Calculated properties

[r2SCAN] CaPtGe2 [Immm]: volume = 20 Å³/atom
[r2SCAN] Li8O6Ta [P-1]: volume = 9 Å³/atom
[r2SCAN] ε-NNi3: volume = 10 Å³/atom
[r2SCAN+U] B2CeNiO6 [R-3]: volume = 11 Å³/atom
[HSE06+D3] AsCdInS [R3m]: volume = 26 Å³/atom
[r2SCAN+rVV10] CaPd6Sn4 [P-6m2]: volume = 19 Å³/atom
[r2SCAN+rVV10] skutterudite Ge3Ir2Se3: volume = 20 Å³/atom
[r2SCAN+rVV10] BiSb3Se6 [P21/m]: volume = 28 Å³/atom
[r2SCAN] SrCo2Ga3 [Cmcm]: volume = 17 Å³/atom
[r2SCAN] Nb4GaB [Cmcm]: volume = 15 Å³/atom
[r2SCAN+rVV10] BiLaS3 [P21/m]: volume = 26 Å³/atom
[r2SCAN+rVV10] claudetite II (As2O3): volume = 16 Å³/atom [experiment: volume 15.30 Å³/atom (diffraction)]
[r2SCAN] AuLaO3 [P21/c]: volume = 15 Å³/atom [experiment: AuLaO3 (Pbcm): volume 15.02 Å³/atom (diffraction)]
[r2SCAN+rVV10] Bi4CaO9 [Cmc21]: volume = 14 Å³/atom
[r2SCAN+U] BaCuF7Zn [P21/c]: volume = 13 Å³/atom
[r2SCAN] C4Ta3Zr [I4/mmm]: volume = 12 Å³/atom
[r2SCAN] ZnWO4 [P2/c]: volume = 11 Å³/atom [experiment: volume 11.03 Å³/atom (diffraction)]
[vdW-DF3-opt2] Pt2InSe3 [P-3m1]: volume = 22 Å³/atom
[HSE06] BeHgSe2 [I-42d]: volume = 22 Å³/atom
[r2SCAN] Ir2SrTa2 [I4/mmm]: volume = 21 Å³/atom
[r2SCAN] BiMg2O6P [Pnma]: volume = 12 Å³/atom [experiment: volume 12.25 Å³/atom (diffraction)]
[r2SCAN] Y4NiAu3 [Amm2]: volume = 23 Å³/atom
[r2SCAN+rVV10] NbO8Ti3 [P2/m]: volume = 11 Å³/atom
[r2SCAN+rVV10] Se3Sr4 [R-3m]: volume = 34 Å³/atom
[HSE06] CdCu2SSe3Si [Pmn21]: volume = 22 Å³/atom
[PBE0] BaMgO2 [P3121]: volume = 17 Å³/atom
[r2SCAN] Pt3Si5Sr2 [Ibam]: volume = 18 Å³/atom
[r2SCAN+rVV10] Mg3MnTe4 [P-3m1]: volume = 26 Å³/atom
[HSE06] Sr2Ge3O8 [C2/m]: volume = 13 Å³/atom
[r2SCAN] Ca2Ga3Ge [P3m1]: volume = 23 Å³/atom
[r2SCAN] CaAl2O4 [P21/m]: volume = 10 Å³/atom [experiment: CaAl2O4 (P21/c): volume 12.76 Å³/atom (diffraction)]
[HSE06] InAlSe2 [I4/mcm]: volume = 26 Å³/atom